{"compound": "CaOBr", "system": "point defect Cl_Br in a sheet, 1/8 substitution", "method": "DFT-PBEsol", "theoretical width of the largest electronic gap close to E_F [eV]": 2.904, "theoretical occupied-unoccupied gap [eV]": 2.904}
{"compound": "α-GeSe", "space_group": "Pnma", "system": "C substituting for Se, 1 in 16", "method": "RS-DDH", "theoretical width of the largest electronic gap close to E_F [eV]": 1.125, "theoretical occupied-unoccupied gap [eV]": 1.125, "lab value": "undoped GeSe (Pnma): band gap = 1.13 eV (single crystal, room-temperature absorption)"}
{"compound": "TiAl₂Cl₈", "space_group": "C2/c", "method": "DD-PBE0", "remark": "doubtful", "theoretical width of the largest electronic gap close to E_F [eV]": 4.232}
{"compound": "CdIn₂O₄ (cadmium indate)", "space_group": "I4₁/amd", "system": "point defect Y_In, 1/8 substitution", "method": "DFT-HSE06", "theoretical width of the largest electronic gap close to E_F [eV]": 2.710, "theoretical occupied-unoccupied gap [eV]": 2.710}
{"compound": "scheelite-type LuVO4", "space_group": "I41/a", "system": "Dy substituting for Lu, 1 in 4", "method": "DD-r2SCANH", "remark": "doubtful", "theoretical width of the largest electronic gap close to E_F [eV]": 4.686, "theoretical occupied-unoccupied gap [eV]": 4.686, "lab value": "undoped LuVO4 (I41/amd): band gap = 3.8 eV (single crystal)"}
{"compound": "Zr₂TiSn₂Se₁₀", "space_group": "P3m1", "method": "r2SCAN+D3(BJ)", "theoretical width of the largest electronic gap close to E_F [eV]": 0.347, "theoretical occupied-unoccupied gap [eV]": 0.347}
{"compound": "CdI2-type tin diselenide", "system": "point defect Te_Se, 1/18 substitution", "method": "SCAN0", "theoretical width of the largest electronic gap close to E_F [eV]": 1.917, "theoretical occupied-unoccupied gap [eV]": 1.917, "lab value": "undoped SnSe2 (P-3m1): band gap = 1.21 eV (300 K, piezoreflectance)"}
{"compound": "Sn3Si5", "space_group": "I-42m", "system": "Ge substituting for Sn (site 1 of 2), 1 in 15", "method": "r2SCAN+rVV10", "theoretical width of the largest electronic gap close to E_F [eV]": 0.666, "theoretical occupied-unoccupied gap [eV]": 0.666}
{"compound": "Mg3Cd3STe5", "space_group": "P3m1", "system": "neutral Cd vacancy (next to 4 Te), 48-atom cell", "method": "DFT-HSE06", "theoretical width of the largest electronic gap close to E_F [eV]": 1.306, "theoretical occupied-unoccupied gap [eV]": 0.000}
{"compound": "ordered PdSe₀.₅S₁.₅", "space_group": "P2₁", "system": "point defect V_S× (site 1 of 3), supercell size: 24 atoms", "method": "HISS", "theoretical width of the largest electronic gap close to E_F [eV]": 1.175, "theoretical occupied-unoccupied gap [eV]": 1.175}
{"compound": "K₃NiO₂", "space_group": "P4₁2₁2", "system": "point defect Hᵢ×, supercell size: 24 atoms", "method": "DFT-HSE06", "remark": "doubtful", "theoretical width of the largest electronic gap close to E_F [eV]": 2.586}
{"compound": "LiCu₃TiTe₄", "space_group": "P4̄3m", "system": "point defect Mn_Li, 1/4 substitution", "method": "DFT-HSE06", "theoretical width of the largest electronic gap close to E_F [eV]": 1.119, "net spin magnetic moment per cell [μ_B]": 4, "maximum local spin moment [μ_B]": 4.315, "lab value": "undoped LiCu3TiTe4 (P-43m): band gap = 1.34 eV (powder, diffuse reflectance)"}